Simulation summary

cadmium(II) sulfate [Cmcm, No. 63]; DFT-PBE; ΔE_f -1.37 eV per atom [experiment: CdSO4 (Pmn21): formation enthalpy -933.2 kJ/mol (powder, standard thermochemical table)]
Li₄TeSeO₆ [P1, No. 1], (1,1) superlattice; DFT-PBE (remark: doubtful: it includes the strain energy of another functional's geometry); ΔE_f -1.46 eV per atom
HfTiTaNbN₄ [P2/m, No. 10], (1,1) superlattice; LAK (remark: doubtful: it includes the strain energy of another functional's geometry); ΔE_f -1.35 eV per atom
HfCrN₂ [P3̄m1, No. 164]; DFT-PBE; ΔE_f -0.87 eV per atom
MoGeSi [Cmmm]; DFT-PBE; ΔE_f -0.28 eV per atom
sodium metatantalate [Amm2, No. 38]; SevenNet-0+D3(BJ) (machine-learned potential) (remark: doubtful); ΔE_f -2.71 eV per atom [experiment: NaTaO3 (orthorhombic perovskite, Pnma): formation enthalpy -1378 kJ/mol, or -2.856 eV/atom (powder, 298 K, oxide melt solution calorimetry with thermochemical cycle)]
Hf2S2SeTe [Cm]; rev-vdW-DF2; ΔE_f -1.39 eV per atom
lithium monoboride [P6₃/mmc, No. 194]; PET-OMat-S (machine-learned potential); ΔE_f -0.16 eV per atom
TaVC₂ [Imm2, No. 44]; PET-OMat-S (machine-learned potential); ΔE_f -0.21 eV per atom
SnSe2 [I-42d]; SevenNet-l3i5 (machine-learned potential); ΔE_f -0.33 eV per atom [experiment: SnSe2 (P-3m1): formation enthalpy -124.7 kJ/mol (298 K)]
NaLiTaNbO₆ [R3, No. 146], (1,1) superlattice; DFT-PBEsol (remark: doubtful: it includes the strain energy of another functional's geometry); ΔE_f -2.62 eV per atom
Ge₂NbSiC₂Sn₂ [P3m1, No. 156], (1,1) superlattice; r²SCAN+rVV10 (remark: doubtful: it includes the strain energy of another functional's geometry); ΔE_f 0.53 eV per atom
Pb₂Sn₂S₂TeSe [Pm, No. 6], (3,3) superlattice; DFT-PBEsol; ΔE_f -0.44 eV per atom
Cs₂Pb₂Br₃Cl₃ [R3̄m, No. 166], (1,1) superlattice; DFT-PBEsol; ΔE_f -1.48 eV per atom
CdZnO₂ [Pmc2₁, No. 26]; DFT-PBEsol; ΔE_f -1.25 eV per atom
disilver selenide [Fm3̄m, No. 225]; DFT-r2SCAN; ΔE_f -0.09 eV per atom [experiment: Ag2Se (P212121): formation enthalpy -43 kJ/mol (298 K, thermochemical tables)]